crystal	symmetry	case	method	remark	result	lab value
α-NaFeO2-type SrHfN2	R-3m	-	HSE	-	κ_ph at room temperature along the most thermally conductive direction, from the BTE at the HSE06 level 8.73 W m-1 K-1; HSE06 gain in phonon thermal conductivity at room temperature on removing isotope scattering 0.5 %	-
AlLi3H6	R-3, no. 148	temperature: 300	HSE	-	κ_ph at room temperature along the most thermally conductive direction, from the BTE at the HSE06 level 6.20 W m-1 K-1; mean phonon thermal conductivity κ_ph at room temperature for isotopically pure material (Boltzmann transport, HSE06) 6.16 W m-1 K-1; τ_4ph⁻¹/τ_tot⁻¹ for heat-carrying phonons at room temperature (HSE06, Boltzmann equation) 8.0 %; phonon MFP at 50% of cumulative κ_L at room temperature from the HSE06 Boltzmann transport equation 24.2 nm; a-axis lattice thermal conductivity at room temperature (BTE, HSE06) 6.09 W m-1 K-1; κ_lat along the b axis at room temperature from the phonon Boltzmann equation in HSE06 6.09 W m-1 K-1	-
Ge5Te6	P-31c, no. 163	temperature: 300	HSE	k-mesh untested	κ_ph at room temperature along the most thermally conductive direction, from the BTE at the HSE06 level 0.53 W m-1 K-1; mean phonon thermal conductivity κ_ph at room temperature for isotopically pure material (Boltzmann transport, HSE06) 0.51 W m-1 K-1; a-axis lattice thermal conductivity at room temperature (BTE, HSE06) 0.53 W m-1 K-1; κ_lat along the b axis at room temperature from the phonon Boltzmann equation in HSE06 0.53 W m-1 K-1; lattice part of the thermal conductivity parallel to c at room temperature (Boltzmann transport theory, HSE06 hybrid DFT) 0.46 W m-1 K-1	-
cristobalite-type BAsO4	-	temperature: 300	HSE	-	κ_ph at room temperature along the most thermally conductive direction, from the BTE at the HSE06 level 43.46 W m-1 K-1; mean phonon thermal conductivity κ_ph at room temperature for isotopically pure material (Boltzmann transport, HSE06) 40.37 W m-1 K-1; τ_4ph⁻¹/τ_tot⁻¹ for heat-carrying phonons at room temperature (HSE06, Boltzmann equation) 13.0 %; phonon MFP at 50% of cumulative κ_L at room temperature from the HSE06 Boltzmann transport equation 73.5 nm; a-axis lattice thermal conductivity at room temperature (BTE, HSE06) 43.46 W m-1 K-1; κ_lat along the b axis at room temperature from the phonon Boltzmann equation in HSE06 43.46 W m-1 K-1	-
AlScMgO4	R3m, no. 160	temperature: 300	HSE	-	κ_ph at room temperature along the most thermally conductive direction, from the BTE at the HSE06 level 26.90 W m-1 K-1; mean phonon thermal conductivity κ_ph at room temperature for isotopically pure material (Boltzmann transport, HSE06) 24.56 W m-1 K-1; τ_4ph⁻¹/τ_tot⁻¹ for heat-carrying phonons at room temperature (HSE06, Boltzmann equation) 5.5 %; phonon MFP at 50% of cumulative κ_L at room temperature from the HSE06 Boltzmann transport equation 70.0 nm; a-axis lattice thermal conductivity at room temperature (BTE, HSE06) 26.90 W m-1 K-1; κ_lat along the b axis at room temperature from the phonon Boltzmann equation in HSE06 26.90 W m-1 K-1	AlScMgO4 (R-3m): thermal conductivity = 4.2 W/(m K) (295 K, laser flash)
URh2O6	P42/mnm, no. 136	-	HSE	-	κ_ph at room temperature along the most thermally conductive direction, from the BTE at the HSE06 level 34.32 W m-1 K-1	-
CdAg2GeS4	Pmn21, no. 31	-	HSE	-	κ_ph at room temperature along the most thermally conductive direction, from the BTE at the HSE06 level 1.29 W m-1 K-1; HSE06 gain in phonon thermal conductivity at room temperature on removing isotope scattering 0.69 %	-
Cd2GeO4	Imma, no. 74	-	HSE	-	κ_ph at room temperature along the most thermally conductive direction, from the BTE at the HSE06 level 6.51 W m-1 K-1	-
AlInSb2	P-4m2, no. 115	-	HSE	-	κ_ph at room temperature along the most thermally conductive direction, from the BTE at the HSE06 level 19.59 W m-1 K-1	-
antifluorite Mg2Ge	Fm-3m, no. 225	-	HSE	-	κ_ph at room temperature along the most thermally conductive direction, from the BTE at the HSE06 level 9.49 W m-1 K-1	-
ZnAg2SiO4	Pc, no. 7	temperature: 300	HSE	-	κ_ph at room temperature along the most thermally conductive direction, from the BTE at the HSE06 level 1.10 W m-1 K-1; mean phonon thermal conductivity κ_ph at room temperature for isotopically pure material (Boltzmann transport, HSE06) 1.01 W m-1 K-1; τ_4ph⁻¹/τ_tot⁻¹ for heat-carrying phonons at room temperature (HSE06, Boltzmann equation) 29.0 %; phonon MFP at 50% of cumulative κ_L at room temperature from the HSE06 Boltzmann transport equation 15.3 nm; a-axis lattice thermal conductivity at room temperature (BTE, HSE06) 1.06 W m-1 K-1; κ_lat along the b axis at room temperature from the phonon Boltzmann equation in HSE06 0.93 W m-1 K-1	-
wurtzite GaP	P63mc, no. 186	-	HSE	-	κ_ph at room temperature along the most thermally conductive direction, from the BTE at the HSE06 level 116.26 W m-1 K-1; HSE06 gain in phonon thermal conductivity at room temperature on removing isotope scattering 10.46 %	-
spinel In2ZnO4	Fd-3m, no. 227	-	HSE	-	κ_ph at room temperature along the most thermally conductive direction, from the BTE at the HSE06 level 16.98 W m-1 K-1	-
BiMoO4	P-1	temperature: 300	HSE	without scattering by spins	κ_ph at room temperature along the most thermally conductive direction, from the BTE at the HSE06 level 2.37 W m-1 K-1; mean phonon thermal conductivity κ_ph at room temperature for isotopically pure material (Boltzmann transport, HSE06) 2.05 W m-1 K-1; a-axis lattice thermal conductivity at room temperature (BTE, HSE06) 2.18 W m-1 K-1; κ_lat along the b axis at room temperature from the phonon Boltzmann equation in HSE06 1.64 W m-1 K-1; lattice part of the thermal conductivity parallel to c at room temperature (Boltzmann transport theory, HSE06 hybrid DFT) 2.28 W m-1 K-1	-
Ga2GeO5	I41/amd, no. 141	temperature: 300	HSE	-	κ_ph at room temperature along the most thermally conductive direction, from the BTE at the HSE06 level 4.95 W m-1 K-1; mean phonon thermal conductivity κ_ph at room temperature for isotopically pure material (Boltzmann transport, HSE06) 4.01 W m-1 K-1; τ_4ph⁻¹/τ_tot⁻¹ for heat-carrying phonons at room temperature (HSE06, Boltzmann equation) 18.3 %; phonon MFP at 50% of cumulative κ_L at room temperature from the HSE06 Boltzmann transport equation 6.0 nm; a-axis lattice thermal conductivity at room temperature (BTE, HSE06) 4.95 W m-1 K-1; κ_lat along the b axis at room temperature from the phonon Boltzmann equation in HSE06 4.95 W m-1 K-1	-
Zn3MgSe4	I-42m, no. 121	-	HSE	-	κ_ph at room temperature along the most thermally conductive direction, from the BTE at the HSE06 level 12.99 W m-1 K-1	-
AlLa3O6	Cmc21, no. 36	-	HSE	-	κ_ph at room temperature along the most thermally conductive direction, from the BTE at the HSE06 level 3.70 W m-1 K-1	-
ZrSnO4	Cmmm	temperature: 300	HSE	-	κ_ph at room temperature along the most thermally conductive direction, from the BTE at the HSE06 level 40.23 W m-1 K-1; mean phonon thermal conductivity κ_ph at room temperature for isotopically pure material (Boltzmann transport, HSE06) 31.30 W m-1 K-1; τ_4ph⁻¹/τ_tot⁻¹ for heat-carrying phonons at room temperature (HSE06, Boltzmann equation) 3.5 %; phonon MFP at 50% of cumulative κ_L at room temperature from the HSE06 Boltzmann transport equation 63.3 nm; a-axis lattice thermal conductivity at room temperature (BTE, HSE06) 24.82 W m-1 K-1; κ_lat along the b axis at room temperature from the phonon Boltzmann equation in HSE06 26.20 W m-1 K-1	-
CuGa2AsTe2	I-4m2	-	HSE	-	κ_ph at room temperature along the most thermally conductive direction, from the BTE at the HSE06 level 13.80 W m-1 K-1	-
SrAs2O6	P-31m, no. 162	temperature: 300	HSE	-	κ_ph at room temperature along the most thermally conductive direction, from the BTE at the HSE06 level 17.46 W m-1 K-1; mean phonon thermal conductivity κ_ph at room temperature for isotopically pure material (Boltzmann transport, HSE06) 13.94 W m-1 K-1; τ_4ph⁻¹/τ_tot⁻¹ for heat-carrying phonons at room temperature (HSE06, Boltzmann equation) 5.0 %; phonon MFP at 50% of cumulative κ_L at room temperature from the HSE06 Boltzmann transport equation 30.5 nm; a-axis lattice thermal conductivity at room temperature (BTE, HSE06) 17.46 W m-1 K-1; κ_lat along the b axis at room temperature from the phonon Boltzmann equation in HSE06 17.46 W m-1 K-1	-
MgZnS2	P-4m2	-	HSE	-	κ_ph at room temperature along the most thermally conductive direction, from the BTE at the HSE06 level 18.77 W m-1 K-1	-
TlYSe2	R-3m	temperature: 300	HSE	-	κ_ph at room temperature along the most thermally conductive direction, from the BTE at the HSE06 level 1.41 W m-1 K-1; mean phonon thermal conductivity κ_ph at room temperature for isotopically pure material (Boltzmann transport, HSE06) 1.20 W m-1 K-1; τ_4ph⁻¹/τ_tot⁻¹ for heat-carrying phonons at room temperature (HSE06, Boltzmann equation) 23.7 %; phonon MFP at 50% of cumulative κ_L at room temperature from the HSE06 Boltzmann transport equation 4.5 nm; a-axis lattice thermal conductivity at room temperature (BTE, HSE06) 1.41 W m-1 K-1; κ_lat along the b axis at room temperature from the phonon Boltzmann equation in HSE06 1.41 W m-1 K-1	-
MgCu2SiSeS3	Pmn21, no. 31	temperature: 300	HSE	-	κ_ph at room temperature along the most thermally conductive direction, from the BTE at the HSE06 level 4.03 W m-1 K-1; mean phonon thermal conductivity κ_ph at room temperature for isotopically pure material (Boltzmann transport, HSE06) 3.53 W m-1 K-1; 4-phonon to total scattering rate ratio τ_4ph⁻¹/τ_tot⁻¹ for heat-carrying modes at room temperature (HSE06) 12.6 %; phonon MFP at 50% of cumulative κ_L at room temperature from the HSE06 Boltzmann transport equation 124.6 nm; a-axis lattice thermal conductivity at room temperature (BTE, HSE06) 4.03 W m-1 K-1; κ_lat along the b axis at room temperature from the phonon Boltzmann equation in HSE06 2.84 W m-1 K-1	-
Zn2TaN3	Cmc21	-	HSE	-	κ_ph at room temperature along the most thermally conductive direction, from the BTE at the HSE06 level 24.06 W m-1 K-1	-